{"formula": "SrMgCuZn", "sg": "#160", "xc": "WC", "DOS near E_F (about ±0.2 eV) [states/eV per atom]": 0.480, "average v_F [10⁵ m/s]": 6.611}
{"formula": "Fe7Pd", "sg": "#229", "xc": "hybrid DFT (HSE06)", "lowest zone-center optical phonon frequency (negative if imaginary) [cm^-1]": 46.62}
{"formula": "Zr3PtRh2Zn3", "sg": "#189", "xc": "PET-OMat-S (machine-learned potential)", "lowest zone-center optical phonon frequency (negative if imaginary) [cm^-1]": 88.52}
{"formula": "Li2LaRhO4", "sg": "#10", "xc": "hybrid DFT (HSE06)", "calculated E_g^dir [eV]": 3.084}
{"formula": "Ba2CaAl2As4", "sg": "#12", "xc": "AM05", "remark": "doubtful: it includes the strain energy of another functional's geometry", "formation energy from the elements [eV per atom]": -0.9}
{"formula": "4H-SnSe2", "sg": "P63mc", "xc": "r2SCAN+rVV10", "calculated energy gap [eV]": 0.7, "experiment": "SnSe2 (P-3m1): band gap 1.0 eV (n-type)"}
{"formula": "SnC2N2S2", "sg": "P-1", "xc": "DD-r2SCANH+SOC", "calculated E_g^dir [eV]": 3.891, "experiment": "optical gap 3.37 eV (powder, diffuse reflectance)"}
{"formula": "CaIrP", "sg": "P-6m2", "xc": "MS2", "remark": "doubtful: it includes the strain energy of another functional's geometry", "formation energy from the elements [eV per atom]": -0.7}
{"formula": "SnGe7Si4", "sg": "#156", "xc": "BLYP", "volume per atom [A^3/atom]": 25}
{"formula": "BaCu2", "sg": "#191", "xc": "hybrid DFT (HSE06)", "formation energy from the elements [eV per atom]": 0.0}
{"formula": "BaRhO6I", "sg": "#149", "case": "sheared by +2.25% between the [11-20] and [0001] axes", "xc": "DFT (PBEsol)", "lowest zone-center optical phonon frequency (negative if imaginary) [cm^-1]": 83.15, "mean high-frequency relative permittivity": 5.650, "orientationally averaged refractive index in the long-wavelength limit": 2.377}
{"formula": "TiV2Ru", "sg": "#216", "case": "at 6 GPa", "xc": "PET-MAD-S 1.6 (machine-learned potential)", "volume per atom [A^3/atom]": 13}
{"formula": "Ca10CuAg", "sg": "#139", "case": "ε_biax = -1.2% in the (110) plane", "xc": "DFT (PBEsol)", "DOS near E_F (about ±0.4 eV) [states/eV per atom]": 1.024, "energy relative to the unstrained structure [meV atom⁻¹]": 1.299, "mean in-plane normal stress in the tension-positive convention [GPa]": -0.571}
{"formula": "InGa2N2As", "sg": "#156", "case": "ε_biax = +2.4% in the (10-10) plane", "xc": "r2SCAN+SOC", "DOS near E_F (about ±0.2 eV) [states/eV per atom]": 0.094}
{"formula": "Zr2Ti3MoC6", "sg": "#123", "xc": "GAM", "DOS near E_F (about ±0.4 eV) [states/eV per atom]": 0.342}
{"formula": "Si5C2Ge3", "sg": "R3m", "case": "at 8 GPa", "xc": "r2SCAN+SOC", "DOS near E_F (about ±0.2 eV) [states/eV per atom]": 0.129}
{"formula": "TaV2N3", "sg": "P63mc", "xc": "DFT (r2SCAN)", "theoretical density [g/cm³]": 7.912, "⟨d_NN⟩ [Å]": 1.884, "unit-cell edge length a [Å]": 3.055, "lattice parameter c [Å]": 16.87, "average V-site bond length (4 nearest neighbors) [Å]": 1.909}
{"formula": "K2RhO2F", "sg": "P-3m1", "xc": "r2SCAN+rVV10", "remark": "doubtful: it includes the strain energy of another functional's geometry", "formation energy from the elements [eV per atom]": -1.9}
{"formula": "LuCoC2", "sg": "#38", "xc": "DFT (PBEsol)", "remark": "doubtful: the differences between the cells may be largely numerical noise or rounding; without LO-TO splitting", "highest optical phonon frequency at Γ [cm^-1]": 1326}
{"formula": "AuLiF6", "sg": "#148", "xc": "DFT (r2SCAN)", "volume per atom [A^3/atom]": 12}
{"formula": "CsTl2InCl6", "sg": "#146", "case": "constrained to the CsK2InCl6 lattice", "xc": "PET-OMat-S (machine-learned potential)", "remark": "without LO-TO splitting", "highest optical phonon frequency at Γ [cm^-1]": 249}
{"formula": "Pb3CdS2Se2", "sg": "R3m", "xc": "PET-OMAD-S (machine-learned potential)", "bulk modulus K [GPa]": 55}
{"formula": "Pd2PtSn", "sg": "P4/mmm", "xc": "hybrid DFT (HSE06)", "volume per atom [A^3/atom]": 16}
{"formula": "Cd3Al3SbAs2Se3", "sg": "Cm", "xc": "DFT (LDA)", "electron effective mass m* [m0]": 0.08}